YRu₂Si₂ (I4/mmm, #139), at 12 GPa by PBEsol -> electronic density of states near the Fermi level (within about 0.2 eV) 0.498 states/eV per atom
VMnNi₆ (Pmm2, #25), [010], [100] shear strain component = +1.5% by PBEsol -> net magnetic moment μ 0.45 μ_B/atom
zinc blende ZnS, (001) biaxial strain, ε = +0.8% by PBEsol -> electron effective mass 0.17 m0; vs experiment: unstrained ZnS (zincblende, F-43m): electron mass = 0.34 m_e (average mass at zone centre)
SnGeSi₂O₈ (Pmmm, #47), +1.6% uniaxial strain parallel to [010] by PBE -> calculated direct band gap 2.265 eV
Sn₂SSe₃, two-dimensional structure, lattice parameters set to Mo₂SSe₃ values by r²SCAN (remark: doubtful) -> electronic density of states near the Fermi level (within about 0.2 eV) 0.312 states/eV per atom
YScGa₂O₆ (P3̄m1, #164), biaxially strained by +3% in the (101̄0) plane, cell otherwise fixed by CHGNet 0.3.0 (machine-learned potential) -> energy relative to the unstrained structure 24.60 meV/atom, average in-plane stress (tensile positive) 10.10 GPa
MoVN₂ (Pmm2, #25) by PBEsol -> formation energy from the elements -0.99 eV per atom
HfZr (P6̄m2, #187), (0001) biaxial strain, ε = +2% by PBEsol -> calculated bandgap 0.00 eV
In₄B₂As₃Sb₃ (C2, #5) by PBEsol (remark: doubtful: the gap is so narrow that the bands may be crossed or inverted) -> calculated bandgap 0.08 eV
Ni₆GeSi₂ (P6̄2m, #189) by SevenNet-0 (machine-learned potential) -> B0 183 GPa
MgAg₂In (Fm3̄m, #225) by PBE -> electronic density of states near the Fermi level (within about 0.2 eV) 0.216 states/eV per atom, Fermi-surface average of vF 13.74 10⁵ m/s
LaBiAl2O6 (P4/nbm) by RPBE (remark: doubtful: it includes the strain energy of another functional's geometry) -> formation energy from the elements -2.46 eV per atom
h-BN (P63/mmc), -0.5% biaxial strain in the (0001) plane by rev-vdW-DF2 -> calculated bandgap 3.53 eV; vs experiment: unstrained BN (hexagonal, P63/mmc): band gap = 5.8 eV (298 K)
InAl3N4 (P3m1), at 8 GPa by r2SCAN+D3(BJ)-ATM (remark: without LO-TO splitting) -> highest-frequency Γ mode without LO–TO splitting 877 cm-1
FeSi (P6₃/mmc, #194) by LDA (remark: doubtful: it includes the strain energy of another functional's geometry) -> energy relative to the P213 phase 906.7 meV/atom
bcc Fe by PBE -> net magnetic moment μ 2.19 μ_B/atom; vs experiment: saturation moment per atom = 2.2 μB (bcc)
SnSi₇ (P4̄m2, #115), lattice parameters set to GeSi₇ values by PBEsol -> c44 63.10 GPa, Poisson's ratio (Hill) 0.294, aggregate compressional wave velocity VP 7.393 km s⁻¹, S-wave velocity of the polycrystalline material 3.994 km s⁻¹, Debye temperature derived from elastic moduli 485.4 K
CoNi₃Si₄ (R3, #146), [0001], [112̄0] shear strain component = +6.75% by PET-OMat-S (machine-learned potential) -> energy relative to the unstrained structure 9.887 meV/atom, tangential stress 4.069 GPa
Cs₂Ge₂Br₃I₃ (Cm, #8), biaxially strained by -3.6% in the (001) plane, cell otherwise fixed by GLLB-SC (remark: doubtful: the gap is so narrow that the bands may be inverted) -> hole conductivity effective mass (directional harmonic mean) 0.089 m0
Sb₃Ga₂P₅ (R3m, #160) by PBE -> electronic density of states near the Fermi level (within about 0.2 eV) 0.275 states/eV per atom
MnPbO₄ (Cmmm, #65), lattice parameters set to MnSnO₄ values by PBE -> net magnetic moment μ 0.50 μ_B/atom
KLaHfTiO₆ (Pmm2, #25) by r2SCANh -> calculated bandgap 3.54 eV
GeC₅Si₂ (Cm, #8), +2% uniaxial strain parallel to [100] by mBJ -> calculated bandgap 2.04 eV
Gd₂NCl₂I (Pbcn, #60) by PBE+U -> lattice parameter a 12.34 Å, b-axis length 8.991 Å, cell parameter along the c axis 6.111 Å
Pb₂TiSnO₆ (Pmm2, #25), (001) biaxial strain, ε = -0.75% by SevenNet-l3i5 (machine-learned potential) -> volume 13.9 Å^3/atom
LiC (Immm, #71), (001) biaxial strain, ε = -2% by PBE -> energy relative to the unstrained structure 3.737 meV/atom, average in-plane stress (tensile positive) -2.626 GPa
CuPt-type InGaP₂, +1.5% uniaxial strain parallel to [0001] by PBEsol -> lowest q = 0 optical phonon frequency ν_opt (minus sign if imaginary) 64.73 cm-1
WMo₃O₈ (Pmm2, #25) by PBEsol -> hole conductivity effective mass (directional harmonic mean) 0.471 m0
SnSiO₄ (Cmmm, #65), (001) biaxial strain, ε = +1.5% by PBE -> lowest q = 0 optical phonon frequency ν_opt (minus sign if imaginary) 148.7 cm-1, average ε∞ 4.231
β-quartz GeO₂ (P6₂22, #180) by mBJ -> calculated bandgap 5.54 eV; vs experiment: GeO2 (rutile, P42/mnm): band gap = 4.6 eV (single crystal, spectroscopic ellipsometry)
RePtNiGa (F4̄3m, #216) by MACE-MPA-0 (machine-learned potential) (remark: not the ground state) -> c11 175.2 GPa, c12 252.4 GPa, c44 46.42 GPa
Sn₃Ge₂C (P3m1, #156) by r²SCAN -> calculated bandgap 0.00 eV